rhombohedral AuIr2Sc4 in R-3m, No. 166 was studied in hybrid DFT (HSE06), where its E_f equals -1.0 eV per atom. K2LiGaF6 in Fm-3m was studied in DFT (PBEsol), where its E_f equals -2.9 eV per atom. Within RPA@r2SCAN, rhombohedral Br2IK in R-3m, No. 166 is found to have an E_f of -1.1 eV per atom. SrCF in C2/m was studied in DFT (r2SCAN), where its E_f equals -2.2 eV per atom. orthorhombic GeMoSi in Fdd2, No. 43 was studied in DFT (PBEsol), where its E_f equals -0.3 eV per atom. rhombohedral RbSSeY in R3m, No. 160 was studied in DFT (PBEsol), where its E_f equals -1.8 eV per atom. orthorhombic Hf2NRu in Immm, No. 71 was studied in hybrid DFT (HSE06), where its E_f equals -0.7 eV per atom. Mg3O2Se in Cc was studied in SCAN+rVV10, where its E_f equals -2.3 eV per atom. Within PET-MAD-S 1.6 (machine-learned potential), BaMg2CdGa in I4mm is found to have an E_f of -0.3 eV per atom. Within DFT (r2SCAN), hexagonal AlIrTa in P-62m, No. 189 is found to have an E_f of -0.7 eV per atom. Cd2HgZnTe4 in Pmm2 was studied in hybrid DFT (HSE06), where its E_f equals -0.5 eV per atom. MgSn2HgTe4 in P2/m was studied in DFT (PBEsol), where its E_f equals -0.3 eV per atom. Within rev-vdW-DF2, tetragonal C5Si2Sn in I-4, No. 82 is found to have an E_f of 0.6 eV per atom. In4PN2Sb in P-4m2 was studied in optB88-vdW, where its E_f equals 0.1 eV per atom. Within DFT (PBEsol), rhombohedral Al4As7Ga3 in R3m, No. 160 is found to have an E_f of -0.4 eV per atom. BaLaAuTe3 in Cmcm was studied in MACE-MPA-0 (machine-learned potential), where its E_f equals -1.3 eV per atom. Fe4Ga3 in I4/mmm was studied in hybrid DFT (HSE06), where its E_f equals -0.1 eV per atom. tetragonal NiRh2W in I4/mmm, No. 139 was studied in DFT (PBEsol), where its E_f equals -0.2 eV per atom. orthorhombic ClI4Rb5 in Immm, No. 71 was studied in rev-vdW-DF2, where its E_f equals -1.8 eV per atom. trigonal Al6AsP3Sb2 in P3m1, No. 156 was studied in revTPSS, where its E_f equals -0.3 eV per atom. Within hybrid DFT (HSE06), tetragonal Ag3LaSi in I4mm, No. 107 is found to have an E_f of -0.3 eV per atom. Experimentally, HfPt (Cmcm) has a formation enthalpy of -226 kJ/mol (experimental value quoted from Gachon et al.). HfPt in P4/nmm was studied in r2SCAN+rVV10, where its E_f equals -0.9 eV per atom. Within DFT (LDA), tetragonal BiO8V2Y in I-4m2, No. 119 is found to have an E_f of -2.7 eV per atom. Within TM, Ag7Si in Fm-3m is found to have an E_f of 0.1 eV per atom.